Computed values

Compound & Symmetry & Theory & Formation energy [eV per atom] & measured \\
\hline
CuAsO₃ & No. 52 & DFT (r2SCAN) & -0.9 & - \\
Bi₂O₃ & No. 63 & DFT (r2SCAN) & -1.1 & Bi2O3 (monoclinic, P21/c): formation enthalpy -574 kJ/mol, or -1.19 eV/atom (298 K) \\
Y₂Mn₂Te₅ & No. 194 & r2SCAN+rVV10 & -1.1 & - \\
Na3In3Sn5 & P-43m & r2SCAN+rVV10 & -0.2 & - \\
ReRu2OsIr4 & Amm2 & DFT (r2SCAN) & -0.1 & - \\
Cu₃Mg₃MnO₈ & No. 12 & r2SCAN+rVV10 & -1.9 & - \\
La₂Ge₂VN₅ & No. 38 & DFT (r2SCAN) & -0.8 & - \\
InHf₃N₅ & No. 12 & DFT (r2SCAN) & -1.5 & - \\
Ag₂MgGeS₄ & No. 7 & DFT (r2SCAN) & -0.7 & - \\
K₂AuBi & No. 63 & r2SCAN+rVV10 & -0.5 & - \\
LiBe4N3 & R-3m & DFT (r2SCAN) & -1.1 & - \\
CoRhGe & No. 62 & DFT (r2SCAN) & -0.2 & - \\
Li₂Zn₃P₂H₂ & No. 25 & DFT (r2SCAN) & -0.4 & - \\
CaLa2ZrSe6 & Pnnm & DFT (r2SCAN) & -2.1 & - \\
LaSn₃Si₃ & No. 36 & DFT (r2SCAN) & -0.1 & - \\
CdC₂Br₂ & No. 164 & vdW-DF-cx & -0.5 & - \\
RbSiNH₄F₁₄ & No. 82 & DFT (r2SCAN) & -1.9 & - \\
MgRu₂O₅ & No. 44 & DFT (r2SCAN) & -1.5 & - \\
In₂Hf₂(Se₂)(P₂Se₆)Se₄ & No. 2 & r2SCAN+rVV10 & -0.7 & - \\
MoSbS₄ & No. 194 & r2SCAN+rVV10 & -0.4 & - \\
ScTiO₃ & No. 148 & r2SCAN+U & -3.5 & - \\
MoCrB₄ & No. 156 & DFT (r2SCAN) & -0.4 & - \\
W₃TcSi₈ & No. 123 & DFT (r2SCAN) & -0.3 & - \\
CoN₂ & No. 205 & DFT (r2SCAN) & 0.2 & - \\
SrMnGa₂O₆ & No. 14 & r2SCAN+U & -2.3 & - \\
GdGaO2 & P21 & DFT (r2SCAN) & -2.7 & - \\
Zr3BN5 & Pbam & DFT (r2SCAN) & -1.6 & - \\
P₂SeS₄ & No. 82 & DFT (r2SCAN) & -0.1 & - \\
MgNiCo3O8 & R-3m & r2SCAN+U & -1.3 & - \\
K2Nb4O11 & P1 & DFT (PBEsol) & -2.6 & - \\
Cs2Te & Fm-3m & r2SCAN+rVV10 & -1.2 & Cs2Te (Pnma): formation enthalpy -1.254 eV per atom (at 298.15 K, by solution calorimetry) \\
CaMg₃Cd₂Bi₄ & No. 12 & r2SCAN+rVV10 & -0.4 & - \\